At the HSE06@PBE level, a two-dimensional structure of ε-InSe in P-6m2, hexagonal (N = 3 layers) shows a computed minimum direct band gap of 1.367 eV. Experiment gives InSe (P-6m2) an optical gap of 1.9 eV (film, 2 layers, 300 K, photoluminescence). At the DFT (PBE) level, the (11-20) face of ordered Mg<sub>0.5</sub>Zn<sub>0.5</sub>O in P3m1, trigonal (t<sub>film</sub> = 6.6 Å) shows a computed minimum direct band gap of 2.205 eV. Measurements on Mg0.5Zn0.5O (alloy, P63mc) find a band gap of 4.5 eV (film). At the PBE0@PBE level, SnHfO<sub>4</sub> in I4<sub>1</sub>md, tetragonal shows a computed minimum direct band gap of 4.829 eV. According to DFT-LDA, the (110) surface of SnSiGe2 in I-42d (6.3 Å film, hydrogen-capped) has a computed minimum direct band gap of 1.479 eV. According to HSE06@PBE, a two-dimensional structure of hexagonal GaS (N = 4 layers) has a computed minimum direct band gap of 2.871 eV. Experiment gives bulk GaS (P63/mmc) a smallest direct gap of 2.79 eV (powder, diffuse reflectance). At the optB88-vdW level, a two-dimensional structure of α-GeS (N = 4 layers) shows a computed minimum direct band gap of 1.523 eV. Experiment gives bulk GeS (Pnma) a smallest direct gap of 1.59 eV (single crystal, 295 K, photoreflectance). According to r2SCAN meta-GGA, CsCl in Pm-3m, cubic has a computed minimum direct band gap of 5.756 eV. When CsCl (Pm-3m) is measured, the band gap is 8.3 eV. At the r2SCAN meta-GGA level, the (100) face of ordered SrZr<sub>0.5</sub>Ti<sub>0.5</sub>O<sub>3</sub> in I4/m, tetragonal (t<sub>film</sub> = 11.4 Å) shows a computed minimum direct band gap of 3.435 eV. At the DFT (PBEsol) level, Hf<sub>2</sub>N<sub>2</sub>Se in P-3m1, trigonal shows a computed minimum direct band gap of 1.750 eV. According to DFT (PBEsol), the (10-10) face of hexagonal CdTe (t<sub>film</sub> = 11.9 Å) has a computed minimum direct band gap of 1.247 eV. Experimentally, CdTe (P63mc) has a band gap of 1.47 eV (film, UV-Vis absorption). According to HSE06@PBE, the (110) face of beta-PtI<sub>2</sub> (t<sub>film</sub> = 10.3 Å) has a computed minimum direct band gap of 0.988 eV. At the PBE0 level, the (11-20) face of InGaMgO<sub>4</sub> in R3m, rhombohedral (t<sub>film</sub> = 8.4 Å) shows a computed minimum direct band gap of 4.096 eV. At the vdW-DF-cx level, the (11-20) surface of Ga2AsBi in R3m (4.2 Å film) shows a computed minimum direct band gap of 1.487 eV. According to DFT (PBE), Y<sub>2</sub>Cl<sub>3</sub> in C2/m, monoclinic has a computed minimum direct band gap of 0.799 eV. Measurements on it find an optical gap of 1.14 eV (at room temperature, from optical reflectance, on a pressed powder). According to r2SCAN meta-GGA, the (10-10) face of Li<sub>2</sub>HCl in R-3m, rhombohedral (t<sub>film</sub> = 6.7 Å) has a computed minimum direct band gap of 3.733 eV. At the DFT-LDA level, a two-dimensional structure of ordered AlTe<sub>0.25</sub>Se<sub>0.375</sub>S<sub>0.375</sub> in Cm, monoclinic (N = 2 layers) shows a computed minimum direct band gap of 1.226 eV. According to revPBE, rock-salt InN in Fm-3m, cubic (remark: doubtful: the gap is so narrow that the bands may be crossed or inverted) has a computed minimum direct band gap of 0.881 eV. In the lab, InN (P63mc) shows a band gap of 0.7 eV (photoluminescence). According to DFT (PBE), the (010) face of M'-type YTaO<sub>4</sub> (t<sub>film</sub> = 16.6 Å) has a computed minimum direct band gap of 4.179 eV. Measurements on bulk YTaO4 (C2/c) find a band gap of 5.0 eV (transmittance). At the PBE0@PBE level, the (11-20) face of ZnSiN<sub>2</sub> in P3m1, trigonal (t<sub>film</sub> = 6.1 Å) shows a computed minimum direct band gap of 3.404 eV. At the HSE06@PBE level, a two-dimensional structure of 4H-SnS<sub>2</sub> in P6<sub>3</sub>mc, hexagonal (N = 4 layers) shows a computed minimum direct band gap of 2.316 eV. When bulk SnS2 (CdI2 type, P-3m1) is measured, the smallest direct gap is 2.88 eV (single crystal, forbidden direct transitions, optical absorption). According to DFT (PBE), the (100) face of β-Ga<sub>2</sub>O<sub>3</sub> (t<sub>film</sub> = 17.9 Å) has a computed minimum direct band gap of 2.187 eV. Experiment gives bulk Ga2O3 (β, C2/m) a smallest direct gap of 4.9 eV (ARPES). At the HSE06 hybrid DFT level, a sheet of Sn2SSe3 in P-3m1 (1 layer) shows a computed minimum direct band gap of 1.480 eV. At the HSE06+D3(BJ) level, the (110) face of zinc-blende MgO (t<sub>film</sub> = 21.2 Å) shows a computed minimum direct band gap of 4.734 eV. Experiment gives bulk MgO (Fm-3m) a band gap of 7.77 eV (reflectance). At the HSE06 hybrid DFT level, PbSnSe<sub>2</sub> in R-3m, rhombohedral shows a computed minimum direct band gap of 0.214 eV.